{"compound": "GaAu2Mn", "space_group": "Fm-3m", "method": "PBEsol+SOC", "density of states within about 0.2 eV of the Fermi level [states/eV per atom]": 0.422, "largest spin moment on one atom [μB]": 3.811, "largest orbital moment on one atom, in size [μB]": 0.014}
{"compound": "NiSrGeN", "space_group": "P4/nmm", "method": "OFR2", "remark": "doubtful: it includes the strain energy of another functional's geometry", "formation energy [eV per atom]": -0.68}
{"compound": "ZnPb3SeTe3", "space_group": "Cm", "method": "HSE06", "theoretical smallest direct gap [eV]": 1.174, "hole mass (harmonic mean over directions) [m_e]": 0.355}
{"compound": "IrNaSSe", "space_group": "R3m", "method": "PET-OMAD-S (machine-learned potential)", "elastic constant C44 [GPa]": 12.22, "Poisson's ratio (Hill average)": 0.302, "longitudinal speed of sound in a polycrystal [km/s]": 3.832, "transverse speed of sound in a polycrystal [km/s]": 2.039, "elastic Debye temperature [K]": 253.8}
{"compound": "CsGaSe2", "space_group": "C2/c", "method": "PBEsol", "hole mass (harmonic mean over directions) [m_e]": 1.253, "shear modulus (Hill average) [GPa]": 6.87, "Young's modulus (Hill average) [GPa]": 17.64, "Poisson's ratio (Hill average)": 0.284, "longitudinal speed of sound in a polycrystal [km/s]": 2.249}
{"compound": "SrBa2O3", "space_group": "P-3m1", "method": "PET-OMAD-S (machine-learned potential)", "volume [Å³ per atom]": 19.5}
{"compound": "Al3CuSc3Si2", "space_group": "P-62m", "method": "MACE-MPA-0 (machine-learned potential)", "lowest optical phonon at the zone centre (negative if imaginary) [cm⁻¹]": 135.3}
{"compound": "AlCoIrTi", "space_group": "F-43m", "method": "PBEsol", "bulk modulus [GPa]": 219}
{"compound": "PdNiAuSn", "space_group": "I-4m2", "method": "HSE06", "remark": "doubtful: it includes the strain energy of another functional's geometry", "formation energy [eV per atom]": -0.29}
{"compound": "In2Al3As2Sb3", "space_group": "R3m", "system": "on the lattice of In2Ga3As2Sb3", "method": "SevenNet-0 (machine-learned potential)", "lowest optical phonon at the zone centre (negative if imaginary) [cm⁻¹]": 28.58}
{"compound": "WCuAl4", "space_group": "I4/mmm", "method": "r2SCAN", "resistivity from phonons at 300 K (in the basal plane) [μΩ cm]": 10.28, "resistivity from phonons at 300 K (along c) [μΩ cm]": 9.638, "electron-phonon coupling constant λ": 0.171, "electrons' mean free path at 300 K [nm]": 25.72}
{"compound": "ordered Rb0.5K0.5Sr0.75Ca0.25P", "space_group": "Fmm2", "method": "optB88-vdW", "volume [Å³ per atom]": 35.7}
{"compound": "Sc4SnTe7", "space_group": "P-3m1", "method": "HSE06", "theoretical smallest direct gap [eV]": 1.307}
{"compound": "InPtZrLi", "space_group": "F-43m", "method": "PET-OMat-S (machine-learned potential)", "longitudinal speed of sound in a polycrystal [km/s]": 4.586, "transverse speed of sound in a polycrystal [km/s]": 2.550, "elastic Debye temperature [K]": 325.7}
{"compound": "AlZn2La3", "space_group": "P4/mmm", "method": "PBEsol", "elastic constant C33 [GPa]": 70.65, "elastic constant C44 [GPa]": 38.75, "Drude plasma energy (mean over directions) [eV]": 4.239, "Drude plasma energy (in the basal plane) [eV]": 4.095, "Drude plasma energy (along c) [eV]": 4.514, "resistivity times mean free path, ρλ (mean over directions) [10⁻¹⁶ Ω m²]": 12.46}
{"compound": "strontium peroxide (SrO2)", "space_group": "Immm", "method": "MACE-MPA-0+D3(BJ) (machine-learned potential)", "volume [Å³ per atom]": 15.4, "experiment": "SrO2 (I4/mmm): volume = 13.76 Å³/atom (diffraction)"}
{"compound": "Bi3O4Br", "space_group": "P4/mmm", "method": "PBEsol", "formation energy [eV per atom]": -1.31}
{"compound": "purple plague (AuAl2)", "method": "HSE06", "density of states within about 0.2 eV of the Fermi level [states/eV per atom]": 0.265, "mean Fermi velocity [10⁵ m/s]": 12.53}
{"compound": "ordered In0.5Al0.5As0.75Sb0.25", "space_group": "Amm2", "method": "r2SCAN0", "theoretical smallest direct gap [eV]": 1.404}
{"compound": "ordered CuIn0.5Ga0.5Se2", "space_group": "I-42m", "method": "SevenNet-l3i5 (machine-learned potential)", "formation energy [eV per atom]": -0.46}
{"compound": "Pb4CdTeSe4", "space_group": "I4/m", "method": "PBEsol", "remark": "doubtful: the gap is so narrow that the bands may be inverted", "electron effective mass [electron masses]": 0.19}
{"compound": "FeCrTa2", "space_group": "Fm-3m", "method": "HSE06", "formation energy [eV per atom]": 0.25}
{"compound": "LaRu2In2B", "space_group": "P4/mmm", "method": "PBEsol", "formation energy [eV per atom]": -0.37}
{"compound": "Sn4CO", "space_group": "P2/m", "method": "HSE06", "remark": "without LO-TO splitting", "highest zone-center phonon [cm⁻¹]": 448}
{"compound": "ordered In0.5Al0.5P0.75As0.25", "space_group": "P3m1", "method": "PET-OMat-S (machine-learned potential)", "formation energy [eV per atom]": -0.37}
{"compound": "AlCdCrF6", "space_group": "P312", "method": "r2SCAN", "magnetic moment [μB per atom]": 0.33}
{"compound": "Ag4Au3", "space_group": "Immm", "system": "uniaxially strained by +3.6% along [010]", "method": "PBEsol", "density of states within about 0.2 eV of the Fermi level [states/eV per atom]": 0.246, "energy relative to the unstrained cell [meV/atom]": 4.459, "uniaxial stress, positive in tension [GPa]": 2.490}
{"compound": "weberite-type TaY3O7", "space_group": "C2221", "method": "HSEsol", "volume [Å³ per atom]": 12.9, "experiment": "volume = 13.17 Å³/atom (diffraction)"}
{"compound": "BaSi6N8O", "space_group": "Imm2", "system": "3 GPa", "method": "r2SCAN", "longest distance from Ba to its first shell of neighbours [Å]": 2.801, "change in volume [%]": -1.629}
{"compound": "GeSe2", "space_group": "I-42d", "system": "+1.5% biaxial strain in the (110) plane", "method": "MN15", "theoretical smallest direct gap [eV]": 4.107, "experiment": "unstrained GeSe2 (P21/c): band gap = 2.5 eV (crystalline)"}
{"compound": "ordered In0.25Ga0.75SbSe", "space_group": "Cm", "method": "PET-OMAD-S+D3(BJ) (machine-learned potential)", "volume [Å³ per atom]": 27.4}
{"compound": "LiAgAl2Se4", "space_group": "I-4", "method": "LDA", "volume [Å³ per atom]": 22.7}